compound  symmetry  system  functional  remark  result  experimental value
YScAlN3  P1, no. 1  neutral yttrium vacancy (V_Y) (site 2 of 2), 24-atom cell  revTPSS  doubtful  net spin moment of the cell 0.091 μB; largest spin moment on one atom 0.369 μB  -
1T'-molybdenum ditelluride  -  two-dimensional structure, 2 layers  PBE+D3(BJ)  -  mean distance to the nearest neighbour 2.725 Å; height between the outermost atoms 10.73 Å; mean spacing of the layers 6.630 Å  -
Zr2Ti2VN5  Immm  (010) surface, 4.4 Å film  DFT-PBE  not the ground state  work function 2.70 eV  -
Mg3ZnSi4N8  P1  -  DFT-PBE  -  hole mass (harmonic mean over directions) 1.221 m_e; energy of mixing from ZnSiN2 and MgSiN2 in the Pna21 structure -2.078 meV/atom  -
LaBi2FeO6  R3, no. 146  lead on the bismuth site (Pb_Bi) (6-fold site), 1 in 8  PBE0  doubtful  calculated widest gap near the Fermi level 1.885 eV  -
yttrium hexaboride  Pm-3m, no. 221  calcium on the yttrium site (Ca_Y), 1 in 4  DFT (r2SCAN)  -  lattice constant a 4.099 Å; mean distance from the doped site to its 24 nearest neighbours 3.012 Å; change in volume per atom 0.660 %  -
RhPb2  I4/mcm, no. 140  -  DFT-PBEsol  -  volume 21.6 Å³/atom  volume = 21.64 Å³/atom (diffraction)
RuIrCo  P3m1, no. 156  (11-20) facet, 6.6 Å film  DFT (LDA)  -  net moment 0.45 μB/atom  -
YLuTa2O8  C2, no. 5  neutral tantalum interstitial (Ta_i), 24-atom cell  DFT-PBEsol  -  net spin moment of the cell 1 μB; largest spin moment on one atom 0.315 μB  -
Sr6Si4Sb7Se  P1  far pair  rev-vdW-DF2  -  calculated widest gap near the Fermi level 0.619 eV; calculated gap between filled and empty levels 0.000 eV  -
CaCuP  P63/mmc  -  PET-MAD-S 1.6 (machine-learned potential)  -  volume 18.3 Å³/atom  -
RhSi  P21/c  -  PET-MAD-S 1.6 (machine-learned potential)  -  volume 13.2 Å³/atom  volume = 13.04 Å³/atom (diffraction)
Al5As4Sb  R3m  Si substituting for Al (site 1 of 5), 1 in 20  DFT-PBEsol  -  lattice constant a 4.087 Å; lattice constant c 49.90 Å; mean distance from the doped site to its 4 nearest neighbours 2.491 Å; change in volume per atom -0.338 %  -
CoPt2NiSi2  R3m, no. 160  (11-20) facet, 3.9 Å film  DFT-PBE  -  density of states within about 0.2 eV of the Fermi level 0.816 states/eV per atom  -
AuAg3  -  (0001) surface slab, about 9 Å thick  DFT-PBEsol  -  lattice constant a 5.728 Å; mean distance to the nearest neighbour 2.857 Å; height between the outermost atoms 7.021 Å  -
TaWSSe3  P3m1  Bi substituting for S, 1 in 4  rev-vdW-DF2  -  substitution energy 2.77 eV  -